Simulation summary

HSE06 run on BaAuSi2Ge in I4mm finished: elastic constant C33 = 121.1 GPa, elastic constant C44 = 58.47 GPa, Poisson's ratio (Hill average) = 0.214, longitudinal speed of sound in a polycrystal = 4.427 km/s, transverse speed of sound in a polycrystal = 2.669 km/s, elastic Debye temperature = 317.1 K
PBEsol run on Y2ZrInO in P4/mmm finished: elastic constant C33 = 219.1 GPa, elastic constant C44 = 51.18 GPa, Drude plasma energy (mean over directions) = 3.402 eV, Drude plasma energy (in the basal plane) = 3.598 eV, Drude plasma energy (along c) = 2.972 eV, resistivity times mean free path, ρλ (mean over directions) = 17.74 10⁻¹⁶ Ω m²
WC run on K3Ta2BiO9 in P-3m1 finished: elastic constant C33 = 277.0 GPa, elastic constant C44 = 136.1 GPa, Poisson's ratio (Hill average) = 0.225, longitudinal speed of sound in a polycrystal = 6.716 km/s, transverse speed of sound in a polycrystal = 4.001 km/s, elastic Debye temperature = 555.4 K
PBEsol run on V2Ru in P-3m1 finished: elastic constant C33 = 386.2 GPa, elastic constant C44 = 139.2 GPa, Poisson's ratio (Hill average) = 0.305, longitudinal speed of sound in a polycrystal = 6.893 km/s, transverse speed of sound in a polycrystal = 3.654 km/s, elastic Debye temperature = 517.6 K
PBEsol run on Mg3TiIr4 in P4/mmm finished: elastic constant C33 = 256.7 GPa, elastic constant C44 = 110.4 GPa, Poisson's ratio (Hill average) = 0.279, longitudinal speed of sound in a polycrystal = 4.891 km/s, transverse speed of sound in a polycrystal = 2.709 km/s, elastic Debye temperature = 368.5 K
PBEsol run on K2HfCl4Br2 in I4/m finished: elastic constant C33 = 21.70 GPa, elastic constant C44 = 6.27 GPa, Poisson's ratio (Hill average) = 0.279, longitudinal speed of sound in a polycrystal = 2.287 km/s, transverse speed of sound in a polycrystal = 1.267 km/s, elastic Debye temperature = 136.4 K
PBEsol run on Ba4Si3O10 in I4/mmm finished: elastic constant C33 = 191.7 GPa, elastic constant C44 = 55.53 GPa, Poisson's ratio (Hill average) = 0.279, longitudinal speed of sound in a polycrystal = 5.957 km/s, transverse speed of sound in a polycrystal = 3.301 km/s, elastic Debye temperature = 478.7 K
PBEsol run on ZrRu2Si2 in I4/mmm finished: elastic constant C33 = 314.4 GPa, elastic constant C44 = 73.58 GPa, Drude plasma energy (mean over directions) = 4.963 eV, Drude plasma energy (in the basal plane) = 4.428 eV, Drude plasma energy (along c) = 5.887 eV, resistivity times mean free path, ρλ (mean over directions) = 13.07 10⁻¹⁶ Ω m²
HSE06 run on Ta2Pt3 in I4/mmm finished: elastic constant C33 = 431.3 GPa, elastic constant C44 = 132.9 GPa, Poisson's ratio (Hill average) = 0.301, longitudinal speed of sound in a polycrystal = 4.585 km/s, transverse speed of sound in a polycrystal = 2.444 km/s, elastic Debye temperature = 323.2 K
PBEsol run on MoRu3Si4 in R3 finished: elastic constant C33 = 436.6 GPa, elastic constant C44 = 80.73 GPa, Poisson's ratio (Hill average) = 0.305, longitudinal speed of sound in a polycrystal = 6.783 km/s, transverse speed of sound in a polycrystal = 3.591 km/s, elastic Debye temperature = 506.1 K
r2SCAN+D3(BJ) run on Hf3Se2Te4 in P-3m1 finished: elastic constant C33 = 35.71 GPa, elastic constant C44 = 11.78 GPa, Poisson's ratio (Hill average) = 0.204
PBEsol run on α-quartz silica in P3_221 finished: elastic constant C33 = 88.44 GPa, elastic constant C44 = 52.42 GPa, Poisson's ratio (Hill average) = 0.038, longitudinal speed of sound in a polycrystal = 5.646 km/s, transverse speed of sound in a polycrystal = 3.914 km/s, elastic Debye temperature = 540.3 K [experimental value: C33 = 107.2 GPa (alpha quartz, single crystal), C44 = 57.94 GPa (quartz, single crystal, constant electric field), Poisson's ratio = 0.077 (α, isotropic aggregate average), longitudinal speed of sound = 5900 m/s (quartz), transverse speed of sound = 4.09 km/s (295 K, Voigt-Reuss-Hill average of measured elastic constants), Debye temperature = 570 K (quartz, 298 K, from elastic constants, from room-temperature elastic constants)]
PBEsol run on Hf2Nb2Al3 in P6/mmm finished: elastic constant C33 = 229.7 GPa, elastic constant C44 = 54.07 GPa, Poisson's ratio (Hill average) = 0.272, longitudinal speed of sound in a polycrystal = 5.331 km/s, transverse speed of sound in a polycrystal = 2.983 km/s, elastic Debye temperature = 380.4 K
PBEsol run on TiTaAgAl5 in P4/mmm finished: elastic constant C33 = 205.7 GPa, elastic constant C44 = 66.11 GPa, Poisson's ratio (Hill average) = 0.268, longitudinal speed of sound in a polycrystal = 5.909 km/s, transverse speed of sound in a polycrystal = 3.325 km/s, elastic Debye temperature = 436.9 K
HSE12 run on CaBi2SnO6 in R3 finished: elastic constant C33 = 77.50 GPa, elastic constant C44 = 28.73 GPa, Poisson's ratio (Hill average) = 0.271, longitudinal speed of sound in a polycrystal = 3.653 km/s, transverse speed of sound in a polycrystal = 2.049 km/s, elastic Debye temperature = 275.3 K
PBEsol run on CoPtGe2Si2 in R-3m finished: elastic constant C33 = 204.1 GPa, elastic constant C44 = 40.12 GPa, Drude plasma energy (mean over directions) = 4.789 eV, Drude plasma energy (in the basal plane) = 4.996 eV, Drude plasma energy (along c) = 4.344 eV, resistivity times mean free path, ρλ (mean over directions) = 17.44 10⁻¹⁶ Ω m²
PBEsol run on MgAl2HfO6 in R3 finished: elastic constant C33 = 272.4 GPa, elastic constant C44 = 99.01 GPa, Poisson's ratio (Hill average) = 0.268, longitudinal speed of sound in a polycrystal = 7.327 km/s, transverse speed of sound in a polycrystal = 4.124 km/s, elastic Debye temperature = 640.0 K
PBEsol run on TiNb2Rh3 in P4/mmm finished: elastic constant C33 = 358.7 GPa, elastic constant C44 = 97.19 GPa, Poisson's ratio (Hill average) = 0.344, longitudinal speed of sound in a polycrystal = 5.854 km/s, transverse speed of sound in a polycrystal = 2.854 km/s, elastic Debye temperature = 386.9 K
PBEsol run on PdNi3Ge2 in P4mm finished: elastic constant C33 = 319.1 GPa, elastic constant C44 = 26.50 GPa, Drude plasma energy (mean over directions) = 3.139 eV, Drude plasma energy (in the basal plane) = 3.222 eV, Drude plasma energy (along c) = 2.965 eV, resistivity times mean free path, ρλ (mean over directions) = 27.40 10⁻¹⁶ Ω m²
PBEsol run on AgTlSnCl6 in P312 finished: elastic constant C33 = 16.71 GPa, elastic constant C44 = 7.79 GPa, highest zone-centre vibration of the computed cell = 281.6 cm⁻¹, Poisson's ratio (Hill average) = 0.370, longitudinal speed of sound in a polycrystal = 2.478 km/s, transverse speed of sound in a polycrystal = 1.125 km/s
PBEsol run on La2W4Pb2SiGeC2 in I4mm finished: elastic constant C33 = 143.4 GPa, elastic constant C44 = 71.45 GPa, highest zone-centre vibration of the computed cell = 710.4 cm⁻¹, energy of mixing from La2W4SiGe3C2 and La2W4Pb3SiC2 in the I4mm structure = -34.75 meV/atom, Poisson's ratio (Hill average) = 0.252, longitudinal speed of sound in a polycrystal = 4.577 km/s
PBEsol run on MgHgTe2 in P3m1 finished: elastic constant C33 = 62.19 GPa, elastic constant C44 = 9.75 GPa, Poisson's ratio (Hill average) = 0.359, longitudinal speed of sound in a polycrystal = 3.049 km/s, transverse speed of sound in a polycrystal = 1.431 km/s, elastic Debye temperature = 148.1 K
HISS run on Rb3WO3F3 in R3 finished: elastic constant C33 = 35.97 GPa, elastic constant C44 = 17.30 GPa, Poisson's ratio (Hill average) = 0.317, longitudinal speed of sound in a polycrystal = 3.277 km/s, transverse speed of sound in a polycrystal = 1.698 km/s, elastic Debye temperature = 211.3 K
rVV10 run on Zr4S2Se5Te in P3m1 finished: elastic constant C33 = 44.20 GPa, elastic constant C44 = 10.67 GPa, Poisson's ratio (Hill average) = 0.245
PBEsol run on La4PdAg3 in P4/mmm finished: elastic constant C33 = 74.24 GPa, elastic constant C44 = 17.06 GPa, Poisson's ratio (Hill average) = 0.401, longitudinal speed of sound in a polycrystal = 3.164 km/s, transverse speed of sound in a polycrystal = 1.288 km/s, elastic Debye temperature = 147.2 K
PBEsol run on ScIr2Ga4 in R-3m finished: elastic constant C33 = 248.2 GPa, elastic constant C44 = 33.32 GPa, Poisson's ratio (Hill average) = 0.373, longitudinal speed of sound in a polycrystal = 4.463 km/s, transverse speed of sound in a polycrystal = 2.009 km/s, elastic Debye temperature = 268.6 K
PBEsol run on Ta3V3CN2 in P3m1 finished: elastic constant C33 = 463.1 GPa, elastic constant C44 = 113.1 GPa, Poisson's ratio (Hill average) = 0.276, longitudinal speed of sound in a polycrystal = 6.247 km/s, transverse speed of sound in a polycrystal = 3.475 km/s, elastic Debye temperature = 504.2 K
PBEsol run on Ba2AgO2I in R-3m finished: elastic constant C33 = 68.36 GPa, elastic constant C44 = 12.88 GPa, Poisson's ratio (Hill average) = 0.355, longitudinal speed of sound in a polycrystal = 3.395 km/s, transverse speed of sound in a polycrystal = 1.610 km/s, elastic Debye temperature = 178.2 K
WC run on YIn2S3 in P-3m1 finished: elastic constant C33 = 93.92 GPa, elastic constant C44 = 25.89 GPa, Poisson's ratio (Hill average) = 0.298, longitudinal speed of sound in a polycrystal = 4.190 km/s, transverse speed of sound in a polycrystal = 2.249 km/s, elastic Debye temperature = 259.5 K
PBEsol run on TiV2Si2 in P4/mbm finished: elastic constant C33 = 295.7 GPa, elastic constant C44 = 133.3 GPa, Poisson's ratio (Hill average) = 0.225, longitudinal speed of sound in a polycrystal = 8.303 km/s, transverse speed of sound in a polycrystal = 4.946 km/s, elastic Debye temperature = 686.9 K
PBEsol run on Pt3B in P6_322 finished: elastic constant C33 = 272.7 GPa, elastic constant C44 = 58.57 GPa, Poisson's ratio (Hill average) = 0.434, longitudinal speed of sound in a polycrystal = 4.091 km/s, transverse speed of sound in a polycrystal = 1.397 km/s, elastic Debye temperature = 199.0 K
optB88-vdW run on Sr2AuP in R3m finished: elastic constant C33 = 62.63 GPa, elastic constant C44 = 21.21 GPa, Poisson's ratio (Hill average) = 0.298, longitudinal speed of sound in a polycrystal = 3.424 km/s, transverse speed of sound in a polycrystal = 1.838 km/s, elastic Debye temperature = 194.1 K